Computed values

DFT-HSE06 gives Ga3Na3Se8Si in P-1, No. 2 a theoretical Eg of 2.72 eV. DFT-HSE06 predicts that AlBeF7Mg in Cmce, No. 64 has a theoretical Eg of 9.50 eV. DFT-HSE06 gives Br6Mg2Ru in P-31m, No. 162 a theoretical Eg of 3.37 eV. DFT-HSE06 gives B4Ga3O12Tl in P2/c, No. 13 a theoretical Eg of 4.43 eV. DFT-HSE06 predicts that N3TmW in C2/c, No. 15 (remark: 4f levels left out) has a theoretical Eg of 3.25 eV. HSE06+D3 gives LiSn3 in I-42d, No. 122 a theoretical Eg of 0.00 eV. DFT-HSE06 gives AlCuSe4Si in I-4, No. 82 a theoretical Eg of 3.09 eV. DFT-HSE06 gives GeMg6Te8 in Imm2, No. 44 a theoretical Eg of 0.14 eV. DFT-HSE06 gives Ba2TaN3 in C2/c a theoretical Eg of 2.99 eV. r2SCAN+rVV10 predicts that Bi4In2S9 in P-3c1, No. 165 has a theoretical Eg of 0.95 eV. DD-r2SCANH with spin-orbit coupling gives Mg4N4OSr3 in C2/m, No. 12 a theoretical Eg of 3.67 eV. DFT-HSE06 gives IMg12SbTe10 in P-4m2, No. 115 a theoretical Eg of 2.15 eV. DFT-HSE06 predicts that CaCuSb in P4/nmm, No. 129 has a theoretical Eg of 0.00 eV. evGW0 gives F2Mg3Nb4O12 in C2/c, No. 15 a theoretical Eg of 5.96 eV. DFT-HSE06 predicts that Nb2Mo2O11 in C2/m has a theoretical Eg of 3.16 eV. DFT-r2SCAN gives GaIrLa2O6 in P21/c, No. 14 a theoretical Eg of 1.87 eV. DFT-HSE06 gives CCdI2O2 in P21/c, No. 14 a theoretical Eg of 3.41 eV. DFT-HSE06 gives ordered BSe0.5S0.5 in P-1, No. 2 a theoretical Eg of 3.53 eV. DFT-HSE06 predicts that Ba3LiLuN6Si2 in Cc, No. 9 has a theoretical Eg of 2.93 eV. Measurements on Gd2O5Si (P21/c) find a band gap of 5.95 eV. DFT-r2SCAN gives Gd2O5Si in P21/c, No. 14 a theoretical Eg of 4.76 eV. DFT-r2SCAN predicts that La2NiSi in P21/m, No. 11 has a theoretical Eg of 0.00 eV. DFT-HSE06 predicts that AsO8Sr3V in R3, No. 146 has a theoretical Eg of 5.61 eV. DFT-r2SCAN predicts that Mn3GaGe4 in P-4n2 has a theoretical Eg of 0.00 eV. DFT-r2SCAN gives Cl6Cu2Re in C2/c, No. 15 a theoretical Eg of 1.09 eV.